First-principles data

SnSi₃ [R3m], fixed GeSi₃ cell | PET-OMat-S (machine-learned potential) (remark: without LO-TO splitting) | highest Γ-point phonon frequency 519 cm⁻¹
MnMgO₂ [P3m1] | rigid-ion Morse (force field) (remark: without LO-TO splitting) | highest Γ-point phonon frequency 676 cm⁻¹
Al₂FeLuO₆ [R32] | SevenNet-0 (machine-learned potential) (remark: not the ground state; without LO-TO splitting) | highest Γ-point phonon frequency 736 cm⁻¹
Zn₂CdMgTe₄ [Pm] | MACE-MPA-0+D3(BJ) (machine-learned potential) (remark: without LO-TO splitting) | highest Γ-point phonon frequency 258 cm⁻¹
Sn₂Ba₂Se₃Te₃ [P6̄m2] | MACE-MPA-0 (machine-learned potential) (remark: without LO-TO splitting) | highest Γ-point phonon frequency 173 cm⁻¹
ZnSiN₂ [P6̄m2] | PBE+D3(BJ) (remark: without LO-TO splitting) | highest Γ-point phonon frequency 720 cm⁻¹
Bi₄Cd₃Nb₂ [P4̄3m] | MACE-MPA-0 (machine-learned potential) (remark: without LO-TO splitting) | highest Γ-point phonon frequency 137 cm⁻¹
Sn₂CdCuO₄ [Amm2] | MACE-MPA-0 (machine-learned potential) (remark: doubtful: it relaxed to a cell whose proportions differ from the given one's by over 8%; without LO-TO splitting) | highest Γ-point phonon frequency 453 cm⁻¹
In2TeSe [R3m] | optB88-vdW (remark: without LO-TO splitting) | highest Γ-point phonon frequency 206 cm⁻¹
Pb₂Si₃ [Cm] | PET-MAD-S 1.6 (machine-learned potential) (remark: without LO-TO splitting) | highest Γ-point phonon frequency 460 cm⁻¹
BaSe₃ [P4̄2₁m], (001)-plane biaxial strain: +0.75% | PET-OMAD-S (machine-learned potential) (remark: without LO-TO splitting) | highest Γ-point phonon frequency 242 cm⁻¹
SnBaO₂Cl₂ [P4mm] | MACE-MPA-0 (machine-learned potential) (remark: without LO-TO splitting) | highest Γ-point phonon frequency 480 cm⁻¹
rock-salt AgCl | GGA-PBEsol (remark: without LO-TO splitting) | highest Γ-point phonon frequency 118 cm⁻¹ [experiment: highest zone-centre phonon = 119 cm⁻¹ (25 K, far-infrared reflection)]
rutile-type ZrO2 [P42/mnm], -1.5% biaxial strain in the (001) plane | GGA-PBEsol (remark: without LO-TO splitting) | highest Γ-point phonon frequency 795 cm⁻¹ [experiment: unstrained ZrO2 (monoclinic, P21/c): highest zone-centre phonon = 753 cm⁻¹ (powder, Raman spectroscopy)]
Al4P2AsSb [Pmm2] | GGA-PBE (remark: without LO-TO splitting) | highest Γ-point phonon frequency 391 cm⁻¹
Mg₄SSeTe₂ [P4̄2m] | GGA-PBEsol (remark: without LO-TO splitting) | highest Γ-point phonon frequency 307 cm⁻¹
Ga₃In₂As₅ [I4̄m2], +2.25% axial strain along [110] at fixed cross-section | GGA-PBEsol (remark: without LO-TO splitting) | highest Γ-point phonon frequency 253 cm⁻¹ [experiment: unstrained In0.4Ga0.6As (alloy, F-43m): highest zone-centre phonon = 260 cm⁻¹ (far-infrared reflectivity)]
rock-salt RbCl [Fm3̄m] | revPBE (remark: without LO-TO splitting) | highest Γ-point phonon frequency 85 cm⁻¹ [experiment: RbCl (Fm-3m): highest zone-centre phonon = 118 cm⁻¹ (film, far-infrared transmission)]
gamma-CuBr, (111)-plane biaxial strain: +1% | GGA-PBEsol (remark: without LO-TO splitting) | highest Γ-point phonon frequency 144 cm⁻¹ [experiment: unstrained CuBr (F-43m): highest zone-centre phonon = 135 cm⁻¹ (77 K, inelastic neutron scattering)]
AlIn₂AsSb₂ [Imm2], -4.5% biaxial strain parallel to (001), zero out-of-plane strain | GGA-PBE (remark: without LO-TO splitting) | highest Γ-point phonon frequency 338 cm⁻¹
Mg3SeTe2 [Imm2] | DFT-LDA (remark: doubtful; without LO-TO splitting) | highest Γ-point phonon frequency 293 cm⁻¹
Sc₂YN₃ [P3̄m1], -2.4% biaxial strain parallel to (0001), zero out-of-plane strain | GGA-PBE (remark: without LO-TO splitting) | highest Γ-point phonon frequency 639 cm⁻¹
Al3GaB2N6 [P1] | PET-MAD-S 1.6+D3(BJ) (machine-learned potential) (remark: without LO-TO splitting) | highest Γ-point phonon frequency 921 cm⁻¹
PbYPO [P4/mmm] | GGA-PBE (remark: without LO-TO splitting) | highest Γ-point phonon frequency 294 cm⁻¹
Mg₃AsH₃ [Pm3̄m] | PET-OMat-S (machine-learned potential) (remark: without LO-TO splitting) | highest Γ-point phonon frequency 627 cm⁻¹
PtOS [P4/nmm] | PET-OMat-S (machine-learned potential) (remark: without LO-TO splitting) | highest Γ-point phonon frequency 389 cm⁻¹
K2NiF4-type CoLa₂O₄ | MACE-MPA-0 (machine-learned potential) (remark: without LO-TO splitting) | highest Γ-point phonon frequency 542 cm⁻¹
AlSc₂N₃ [Immm], +3% biaxial strain parallel to (001), zero out-of-plane strain | r²SCAN (remark: without LO-TO splitting) | highest Γ-point phonon frequency 600 cm⁻¹
Al₂NP [P6̄m2] | MACE-MPA-0+D3(BJ) (machine-learned potential) (remark: without LO-TO splitting) | highest Γ-point phonon frequency 699 cm⁻¹
RbLi4La [P6/mmm], -3% uniaxial strain along [0001] | GGA-PBEsol (remark: without LO-TO splitting) | highest Γ-point phonon frequency 313 cm⁻¹
rutile SnO2 [P42/mnm], at 4 GPa | MACE-MPA-0+D3(BJ) (machine-learned potential) (remark: without LO-TO splitting) | highest Γ-point phonon frequency 753 cm⁻¹ [experiment: SnO2 (rutile, P42/mnm) at ambient pressure: highest zone-centre phonon = 777 cm⁻¹ (single crystal, B2g mode)]
BiCuSbCl [P3m1] | DFT-LDA (remark: without LO-TO splitting) | highest Γ-point phonon frequency 212 cm⁻¹